Computed values

In4P2AsSb (P3m1) | GFN1-xTB (tight binding) | average volume per atom: 28.6 Å^3/atom
Ta2Ru3CrN6 (C2/m, no. 12) | PET-OMat-S (machine-learned potential) | average volume per atom: 10.0 Å^3/atom
PbFe4As10O22 (P-1), +0.5% biaxial strain in the (001) plane | rVV10 (remark: not the ground state) | average volume per atom: 15.2 Å^3/atom; vs experiment: unstrained PbFe4As10O22 (P-1): volume = 15.02 Å³/atom (diffraction)
CoAl6Ge2 (P-6, no. 174) | r2SCAN meta-GGA | average volume per atom: 16.3 Å^3/atom
MgZn2O3 (P3m1, no. 156) | OFR2 | average volume per atom: 11.8 Å^3/atom
Zr3Al2 (P4/mbm), at 10 GPa | DFT-LDA | average volume per atom: 18.1 Å^3/atom
Mg2SiGeO6 (P1, no. 1), +1.5% uniaxial strain along [001] | rigid-ion Morse (force field) (remark: doubtful: it relaxed to a cell whose proportions differ from the given one's by over 8%) | average volume per atom: 10.5 Å^3/atom
NbNi7 (Fm-3m) | r2SCAN meta-GGA (remark: doubtful) | average volume per atom: 11.3 Å^3/atom
MgPtNiIn (F-43m), +2% uniaxial strain along [111] | DFT (PBEsol) | average volume per atom: 15.5 Å^3/atom
WMo2TaO8 (P2/m, no. 10) | r2SCAN meta-GGA | average volume per atom: 11.3 Å^3/atom
C18H12Br4 (P-1, no. 2), at 8 GPa | BEEF-vdW | average volume per atom: 9.8 Å^3/atom
Al6C3N2 (R-3m, no. 166), -1% uniaxial strain along [1-100] | DFT (PBEsol) | average volume per atom: 11.2 Å^3/atom; vs experiment: unstrained Al6C3N2 (R-3m): volume = 11.08 Å³/atom (diffraction)
Ti2SnPtS8 (P3m1, no. 156) | r2SCAN+rVV10 | average volume per atom: 20.3 Å^3/atom
Ti5Ir4Al (P4/mmm, no. 123) | PET-OMat-S (machine-learned potential) | average volume per atom: 15.4 Å^3/atom
Sr4AgCu3 (Pmm2) | CHGNet 0.3.0 (machine-learned potential) | average volume per atom: 29.6 Å^3/atom
orthorhombic BeSiN2, -0.75% biaxial strain in the (001) plane | DFT (PBEsol) | average volume per atom: 8.2 Å^3/atom; vs experiment: unstrained BeSiN2 (Pna21): volume = 8.36 Å³/atom (diffraction)
Li2HgBr4 (I-4, no. 82) | DFT (PBEsol) | average volume per atom: 28.3 Å^3/atom
C30H18 (C2/c) | r2SCAN+D3(BJ) | average volume per atom: 10.0 Å^3/atom; vs experiment: volume = 10.65 Å³/atom (296 K, diffraction)
Ag8Cu (C2/m), +4.5% biaxial strain in the (100) plane | PET-OMat-S (machine-learned potential) | average volume per atom: 18.0 Å^3/atom
A15 Mo3Pt (Pm-3n) | HSE06 hybrid DFT | average volume per atom: 15.2 Å^3/atom; vs experiment: volume = 15.50 Å³/atom (diffraction)
Au5Zn4Al (P4/mmm, no. 123) | r2SCAN+SOC | average volume per atom: 15.6 Å^3/atom
AgC2N3 (Pnma, no. 62), at 6 GPa | DFT (PBEsol) | average volume per atom: 11.8 Å^3/atom; vs experiment: AgC2N3 (Pnma) at ambient pressure: volume = 14.53 Å³/atom (diffraction)
CrTiF6 (R-3, no. 148) | DFT (PBEsol) | average volume per atom: 12.7 Å^3/atom
CoPt2 (I4/mmm, no. 139) | DFT (PBEsol) | average volume per atom: 13.6 Å^3/atom